Calculated properties

MS1 gives MoTi3Si4C8 [R3m] (remark: doubtful: it includes the strain energy of another functional's geometry) a ΔEf of 0.02 eV/atom.
DFT-HSE06 gives Bi4CsTe6 [C2/m] (+2% biaxial strain in the (100) plane) a theoretical lowest direct bandgap of 0.853 eV, a harmonic average of the effective mass of holes over crystal directions of 0.275 m0, an energy relative to the unstrained structure of 4.954 meV per atom and an average in-plane stress (σxx + σyy)/2 (tensile > 0) of 0.970 GPa. In experiments on unstrained Bi4CsTe6 (C2/m), the band gap is 0.1 eV (powder, 295 K, infrared diffuse reflectance).
DFT-r2SCAN predicts that Pb5Mg2S5Se2 [Cm] (-3% uniaxial strain along [010], other dimensions held) has an average nearest-neighbor distance ⟨dNN⟩ of 2.745 angstrom, a shortest Se–X distance (X in the first shell) of 2.837 angstrom and a longest Se–neighbour distance in the first coordination sphere of 3.215 angstrom.
MACE-MPA-0 (machine-learned potential) predicts that SnMgKRbTe4 [I222] has a cell volume per atom of 37.9 Å3/atom.
DFT (LDA) gives MgInN [P4/nmm] an electronic DOS in a window of about ±0.2 eV centered on the Fermi energy of 0.583 states/eV per atom.
DFT-PBEsol predicts that SnPb3Se2Te2 [P4/mmm] has a ΔEf of -0.40 eV/atom.
GW (G0W0@PBE) gives Sc6TeO12 [R-3] (at 8 GPa) a theoretical lowest direct bandgap of 6.077 eV and a median of the optical transition energies of 10.61 eV.
PET-OMat-S+D3(BJ) (machine-learned potential) predicts that ordered GaCl0.5Br2.5 [Pm] (remark: without LO-TO splitting) has a top zone-centre optical mode of 405 cm-1.